{"formula": "SnGeBi4Te8", "case": "sheet, +1% uniaxial strain along a shortest lattice vector", "xc": "PBEsol", "VBM depth below vacuum [eV]": 4.96}
{"formula": "iron nickel boride (FeNiB)", "sg": "No. 46", "case": "+2.4% biaxial strain in the (001) plane", "xc": "LDA (VWN)", "total magnetic moment per atom [μB per atom]": 0.66}
{"formula": "Cu3Mn", "sg": "Pmmm", "case": "+3% biaxial strain in the (001) plane, other dimensions held", "xc": "PET-OMat-S (machine-learned potential)", "remark": "doubtful: it relaxed to a cell whose proportions differ from the given one's by over 8%", "strain energy [meV/atom]": 16.39, "mean in-plane stress σ∥ (positive = tensile) [GPa]": 6.662}
{"formula": "trigonal tellurium", "sg": "No. 154", "case": "+0.5% uniaxial strain along [1-100]", "xc": "PBE+D3(BJ)", "strain energy [meV/atom]": 0.077, "uniaxial stress (+ tensile, − compressive) [GPa]": 0.144}
{"formula": "gallium aluminum antimonide (Ga2AlSb3)", "sg": "No. 119", "xc": "vdW-DF-cx", "elastic constant C33 [GPa]": 77.72, "elastic constant C44 [GPa]": 36.81, "ν_VRH": 0.260, "HV (empirical estimate) [GPa]": 4.405, "speed of sound (longitudinal, polycrystalline) [km/s]": 4.262, "vt (polycrystal) [km/s]": 2.426}
{"formula": "MnCoPt3Ni3 intermetallic", "sg": "No. 115", "xc": "SevenNet-l3i5 (machine-learned potential)", "bulk modulus K [GPa]": 212}
{"formula": "CrFeNi2P2", "sg": "P-62m", "case": "+1.5% biaxial strain in the (0001) plane", "xc": "PET-OMat-S (machine-learned potential)", "strain energy [meV/atom]": 4.153, "mean in-plane stress σ∥ (positive = tensile) [GPa]": 4.292}
{"formula": "zirconium(IV) molybdate (ZrMo2O8)", "case": "sheet, +3.2% uniaxial strain in its plane, at right angles to a shortest lattice vector", "xc": "PBE+U", "electron affinity [eV]": 5.34}
{"formula": "L12 Fe3Pt", "sg": "Pm-3m", "xc": "PBE", "N(E) within ~0.2 eV of EF [states/eV per atom]": 1.076, "spin polarization near the Fermi level [%]": -63.69, "largest local magnetic moment (spin contribution) [Bohr magnetons]": 2.693, "observed": "ordered moment 2.7 μB (for Fe)"}
{"formula": "Pb2ZnSe2Te", "sg": "Immm", "xc": "PBE", "remark": "doubtful", "N(E) within ~0.2 eV of EF [states/eV per atom]": 0.094}
{"formula": "In5AlN6", "sg": "P31m", "xc": "r2SCAN", "electron effective mass m* [m_0]": 0.07}
{"formula": "Cs2AgInCl6 double perovskite", "sg": "Fm-3m", "xc": "PBE", "computed minimum vertical band gap [eV]": 1.046}